{"formula": "Ag2GeTe2Se", "sg": "Cmc21", "xc": "evGW0@r²SCAN", "calculated band gap [eV]": 0.55}
{"formula": "VMoPd", "sg": "P4/nmm, #129", "xc": "PET-OMAD-S (machine-learned potential)", "remark": "without LO-TO splitting", "highest phonon wavenumber at q = 0 (without LO–TO splitting) [1/cm]": 261}
{"formula": "Cu2Ir", "sg": "Cmcm, #63", "xc": "DFT (PBEsol)", "atomic volume [Å³/atom]": 12.5}
{"formula": "Al4SeS3", "sg": "Cm, #8", "xc": "r²SCAN+D3(BJ)", "remark": "without LO-TO splitting", "highest phonon wavenumber at q = 0 (without LO–TO splitting) [1/cm]": 494}
{"formula": "Sr2Fe2OS2F2", "sg": "I4/mmm, #139", "xc": "hybrid DFT (HSE06)", "atomic volume [Å³/atom]": 16.5, "measured": "volume 16.32 Å³/atom (293 K, diffraction)"}
{"formula": "YPd4Ag", "sg": "F-43m, #216", "xc": "WC", "mean density of states in a window of roughly ±0.2 eV centred on EF [states/eV per atom]": 0.784}
{"formula": "Ca2ScNbO6", "sg": "R-3, #148", "xc": "hybrid DFT (HSE06)", "atomic volume [Å³/atom]": 12.3}
{"formula": "zinc-blende SiGe", "sg": "F-43m", "case": "at 1.5 GPa", "xc": "WC", "calculated Eg^dir [eV]": 1.736}
{"formula": "Li4HgN2", "sg": "R-3m, #166", "xc": "DFT (LDA)", "calculated Eg^dir [eV]": 1.360}
{"formula": "BaSr3Mg2As3P", "sg": "Cm, #8", "xc": "DFT (r2SCAN)", "⟨ε∞⟩": 7.496, "n∞ (orientational average)": 2.738}
{"formula": "Ba3HfSn2O9", "sg": "P-3m1", "xc": "DFT (r2SCAN)", "remark": "doubtful", "hole effective mass (harmonic mean over directions) [m_0]": 1.155}
{"formula": "Ti3W3Ge2Si", "sg": "P-62m, #189", "xc": "DFT (r2SCAN)", "mean density of states in a window of roughly ±0.2 eV centred on EF [states/eV per atom]": 0.737}
{"formula": "AgInSe", "sg": "Cmcm, #63", "case": "using the KInSe cell parameters", "xc": "DFT (PBEsol)", "mean density of states in a window of roughly ±0.2 eV centred on EF [states/eV per atom]": 0.181}
{"formula": "cubic boron arsenide", "sg": "F-43m, #216", "case": "+1.6% uniaxial deformation along [110], cell otherwise fixed", "xc": "DFT (PBEsol)", "remark": "without LO-TO splitting", "highest phonon wavenumber at q = 0 (without LO–TO splitting) [1/cm]": 687, "measured": "unstrained BAs (zinc blende, F-43m): highest zone-centre phonon 698 cm⁻¹ (single crystal, 294 K, Raman spectroscopy)"}
{"formula": "hcp ruthenium metal", "case": "-3% [11-20] uniaxial strain", "xc": "EAM (force field)", "wavenumber of the lowest-lying optical phonon at the Brillouin zone centre (negative if imaginary) [1/cm]": 132.2}
{"formula": "Pt4Mg3In5", "sg": "P-43m, #215", "xc": "MS-PBEl", "atomic volume [Å³/atom]": 21.3}